## ScGa₂Y₃N₆ in No. 12
LDA results
cell volume per atom: 11.8 A^3/atom

## HfTiCSi in R3m
PBE results
cell volume per atom: 14.5 A^3/atom

## Cu5S3Se2 in R3m
PET-OMat-S (machine-learned potential) results
cell volume per atom: 18.8 A^3/atom

## theta-Al₂O₃, +2% isotropic strain within the (001) plane
PET-MAD-S 1.6 (machine-learned potential) results
cell volume per atom: 9.7 A^3/atom
experiment: unstrained Al2O3 (C2/m): volume = 9.37 Å³/atom (diffraction)

## SrMnGe₃O₉ in No. 188
PBE+U results
cell volume per atom: 14.3 A^3/atom

## scheelite LaNbO₄, at 6 gigapascals
PET-MAD-S 1.6 (machine-learned potential) results
cell volume per atom: 13.4 A^3/atom
experiment: LaNbO4 (C2/c) at ambient pressure: volume = 13.85 Å³/atom (diffraction)

## Cd₃SSeTe in No. 156
r²SCAN results
cell volume per atom: 29.6 A^3/atom

## SnHfO4 in P-421m
r²SCAN results
cell volume per atom: 12.4 A^3/atom

## ZrNb₃ in No. 10
MACE-MPA-0 (machine-learned potential) results
cell volume per atom: 19.4 A^3/atom

## Nb2SiC in P4/mmm, -2% biaxial strain in the (001) plane
PBEsol results
cell volume per atom: 13.4 A^3/atom

## BaPbTi₂O₆ in No. 38
PBEsol results
cell volume per atom: 12.5 A^3/atom

## SrPbZr₂O₆ in No. 25, under uniaxial strain of -1.2% in the [010] direction
MACE-MPA-0+D3(BJ) (machine-learned potential) results
cell volume per atom: 14.7 A^3/atom

## C15 ZrFe₂
EAM (force field) results
cell volume per atom: 13.7 A^3/atom
experiment: volume = 14.83 Å³/atom (diffraction)

## NbVReWS₈ in No. 25
LDA results
cell volume per atom: 16.7 A^3/atom

## NbSiC₂ in No. 156, -1% isotropic strain within the (0001) plane
PBE results
cell volume per atom: 12.2 A^3/atom

## VMo₂N₃ in No. 155
SevenNet-l3i5 (machine-learned potential) results
cell volume per atom: 9.7 A^3/atom

## LaBiAl₂O₆ in No. 132, under uniaxial strain of +1% in the [100] direction
PET-OMat-S+D3(BJ) (machine-learned potential) results
cell volume per atom: 10.9 A^3/atom

## 3C-SiC, +1% isotropic strain within the (001) plane
PBE results
cell volume per atom: 10.7 A^3/atom
experiment: unstrained SiC (F-43m): volume = 10.35 Å³/atom (diffraction)

## Mg₂SSe in No. 123, under uniaxial strain of -0.75% in the [110] direction
r²SCAN results
cell volume per atom: 18.9 A^3/atom

## zincblende SiGe in No. 216
MACE-MPA-0 (machine-learned potential) results
cell volume per atom: 21.7 A^3/atom

## monoclinic BaBiO3 in C2/m, +0.5% uniaxial strain along [010]
PBE results
cell volume per atom: 17.1 A^3/atom
experiment: unstrained BaBiO3 (C2/m): volume = 16.35 Å³/atom (diffraction)

## GeMg₂Se₃ in No. 164
PBE results
cell volume per atom: 21.7 A^3/atom

## WSe₃ in No. 191
PET-MAD-S 1.6 (machine-learned potential) results
cell volume per atom: 31.2 A^3/atom

## SnGeSSe in No. 160
r²SCAN results
remark: doubtful: it relaxed to a cell whose proportions differ from the given one's by over 8%
cell volume per atom: 24.6 A^3/atom

## Ta₃Mo₃N₄ in No. 99
r²SCAN results
cell volume per atom: 11.6 A^3/atom

## Hg6SeS2Te3 in P31m
r²SCAN results
cell volume per atom: 31.3 A^3/atom

## LiMg₂ in No. 164
PET-OMat-S (machine-learned potential) results
cell volume per atom: 21.7 A^3/atom

## CdCuZnTe₃ in No. 44, under uniaxial strain of -0.5% in the [010] direction
PBE results
cell volume per atom: 30.6 A^3/atom

## Te in No. 51
SevenNet-0 (machine-learned potential) results
remark: doubtful: it relaxed to a cell whose proportions differ from the given one's by over 8%
cell volume per atom: 32.7 A^3/atom
experiment: Te (P3121): volume = 34.00 Å³/atom (diffraction)

## NbWSi₄ in No. 12, +1.5% isotropic strain within the (100) plane
PBE results
cell volume per atom: 14.6 A^3/atom

## CsMnP3O9 in P-6c2
PBE+U results
cell volume per atom: 15.7 A^3/atom

## CsCdI2Br in Pmm2
PBE+SOC results
cell volume per atom: 40.5 A^3/atom